Computed values

When monoclinic MoCu (P21/m) (on the lattice of MoAg) is calculated with GGA-PBEsol, the N(E) within ~0.2 eV of EF is 0.583 states/eV per atom, the polarization-averaged intraband plasma energy is 4.797 eV and the direction-averaged ρλ is 11.44 10⁻¹⁶ Ω m².

We ran r²SCAN on trigonal La2Ag2SiGa (P3m1) and found that its ρ0λ along c is 66.66 10⁻¹⁶ Ω m².

When tetragonal Hf2Cu2Si2AsP (P4mm) is calculated with HSE, the elastic constant C33 is 203.8 GPa, the elastic constant C44 is 91.80 GPa, the isotropic Poisson ratio (VRH) is 0.232, the isotropic aggregate VP is 5.496 km/s, the S-wave velocity of the polycrystalline material is 3.248 km/s and the Debye characteristic temperature from elastic data is 430.0 K.

When cubic MgTiIrRh (F-43m) is calculated with GGA-PBEsol, the polarization-averaged intraband plasma energy is 1.780 eV, the direction-averaged ρλ is 74.70 10⁻¹⁶ Ω m², the isotropic Poisson ratio (VRH) is 0.282, the isotropic aggregate VP is 5.577 km/s, the S-wave velocity of the polycrystalline material is 3.071 km/s and the Debye characteristic temperature from elastic data is 419.4 K.

When rhombohedral Cd2STe (R-3m) (at 2 GPa) is calculated with r2SCAN+rVV10, the lowest optical-branch frequency at the BZ center (negative for an imaginary mode) is 69.29 1/cm.

We ran G0W0+BSE on α-calcium difluoride (-2.25% uniaxial strain along [111]) and found that its electron–hole binding energy of the lowest direct excitonic state is 1.313 eV, its EX (lowest bright state) is 9.796 eV and its real part of the complex refractive index at 589 nm with excitonic effects is 1.523. Measurements on unstrained CaF2 (Fm-3m) find an exciton binding energy of 1 eV (single crystal, from exciton peak to conduction band bottom, spectra accuracy about 0.6 eV, X-ray emission/quantum yield spectra) and a refractive index of 1.434 (at 589 nm).

We ran r²SCAN on orthorhombic CrNi5 (Cmmm) and found that its magnetic moment is 0.84 μ_B/atom.

When monoclinic SnPtS2TeSe (C2/m) (+2.4% uniaxial strain along [010]) is calculated with rVV10, the N(E) within ~0.4 eV of EF is 0.219 states/eV per atom, the energy difference ΔE with respect to the unstrained lattice is 3.621 meV per atom and the uniaxial stress (+ tensile, − compressive) is 1.895 GPa.

We ran PET-MAD-S 1.6 (machine-learned potential) on ZrTaW8 (P-1) and found that its V/N is 16.6 Å³/atom.

When orthorhombic HfNi5 (Cmmm) (+1.5% biaxial strain in the (100) plane) is calculated with r²SCAN, the longest Hf bond length in the first coordination shell is 2.651 Å and the ε⊥ (normal to the (100) plane) is -1.829 %.

When W2Cu (Fmmm) (on the lattice of W2Ag) is calculated with SCAN, the N(E) within ~0.2 eV of EF is 0.682 states/eV per atom and the Fermi velocity averaged over the Fermi surface is 4.825 10⁵ m/s.

We ran GGA-PBEsol on NaAgS (F-43m) and found that its bulk elastic modulus is 50 GPa.